First-principles data

formula, symmetry, system, experiment, functional, remark, result
Sr2ZnAs2, Cmc21, holes, -, r²SCAN+SOC, "The undoped crystal's own electrons and holes change the coefficient by 10 μV/K or more up to 10¹⁸ per cm³ at 900 K, and the second set's often at heavier doping and lower temperature too. Those values hang on the gap, and on giving electrons and holes the same relaxation time. r2SCAN usually makes a gap too narrow. HSE06 gives these bands a gap of 1.12 eV", "max. power factor/τ (Seebeck magnitude ≥ 100 μV/K, T = 600 K) 14 ×10¹⁰ W/(m K² s)"
orthorhombic barium indium gallium selenide (Ba2InGaSe5), #36, -, -, r²SCAN+rVV10, -, √⟨u²⟩ per Cartesian component for Ba at 0 K 0.041 Å; √⟨u²⟩ per Cartesian component for In at 0 K 0.044 Å; √⟨u²⟩ per Cartesian component for Ga at 0 K 0.046 Å; √⟨u²⟩ per Cartesian component for Se at 0 K 0.046 Å
tetragonal intermetallic MoFeNiPt, #119, -, -, r2SCAN meta-GGA, -, main component Vzz of the EFG tensor at Pt -10.5 ×10²¹ V/m²; Pt quadrupolar asymmetry parameter ηQ 0.00
tetragonal intermetallic Zr3Fe2Pd, #123, -, -, r²SCAN+SOC, -, orbital moment μL of Fe for spins parallel to the a axis 0.040 μ_B
cubic magnesium iridium silicide (Mg3Ir3Si8), #216, -, -, r2SCAN meta-GGA, -, main component Vzz of the EFG tensor at Ir 5.69 ×10²¹ V/m²; Ir quadrupolar asymmetry parameter ηQ 0.79; absolute value of eQV_zz/h at the iridium nucleus 112 MHz; highest Ir NQR frequency 61.7 MHz
rhombohedral O12P3TeTi, #161, -, -, r2SCAN meta-GGA, -, bulk modulus B 80 GPa
Hg2GeSiAs4, I-4, electrons, -, HSE06+SOC, -, "Seebeck coefficient (1e+18 cm⁻³ doping, 300 K) -72 μV/K; Seebeck coefficient (1e+19 cm⁻³ doping, 300 K) -30 μV/K"
LaIrZn2, Cmcm, -, -, r2SCAN meta-GGA, -, La quadrupolar asymmetry parameter ηQ 0.15; main component Vzz of the EFG tensor at Ir 33.1 ×10²¹ V/m²; Ir quadrupolar asymmetry parameter ηQ 0.55
InAlN (In fraction 0.375)/AlGaN (Al fraction 0.25) heterojunction (substrate: ZnO(0001)), -, -, -, HSE06+SOC, the electron barrier from the first layer into the second missed its lab check, calculated band gap Eg of In0.375Al0.625N 2.892 eV
monoclinic tin selenide (Sn5Se7), #12, holes, -, HSE06+SOC, -, "Seebeck coefficient (1e+18 cm⁻³ doping, 600 K) 2 μV/K; Seebeck coefficient (1e+19 cm⁻³ doping, 600 K) 3 μV/K"
NbFe0.25Rh0.75P, #62, random substitutional alloy, -, r2SCAN meta-GGA, -, formation energy from the elements -0.92 eV atom⁻¹
delafossite CuFeO2, R-3m, -, "saturation moment per atom = 1.25 μB (delafossite, rhombohedral, powder, in a saturating field, 8 K, pulsed-field magnetization)", HSEsol, in its own antiferromagnetic order, net magnetization 0.00 μ_B/atom
orthorhombic intermetallic BaIrZn2, #63, Ir-193 Moessbauer spectrometry, -, r2SCAN meta-GGA, -, Ir Mössbauer ΔEQ 3.42 mm/s; main component Vzz of the EFG tensor at Ir 22.1 ×10²¹ V/m²; Ir quadrupolar asymmetry parameter ηQ 0.17
Pb2ZrTiO6(110) (I4mm) [perovskite (100)] on an As2Se3(010) (P21/c) substrate, -, -, -, r²SCAN+rVV10 with HSE06 band edges, this method missed its lab check, barrier height for electrons going from As2Se3 to Pb2ZrTiO6 1.22 eV
SrMn2AsP, I4mm, -, -, r²SCAN+SOC, -, orbital magnetic moment of manganese with spins along c 0.013 μ_B; orbital moment μL of Mn for spins parallel to the a axis 0.012 μ_B
monoclinic intermetallic Sr8NiCu2, #12, -, -, r²SCAN+rVV10, -, Fermi-level DOS projected onto Sr 4d orbitals (per eV per Sr atom) 0.57; Fermi-level DOS projected onto Ni 3d orbitals (per eV per Ni atom) 0.12; Fermi-level DOS projected onto Cu 3d orbitals (per eV per Cu atom) 0.036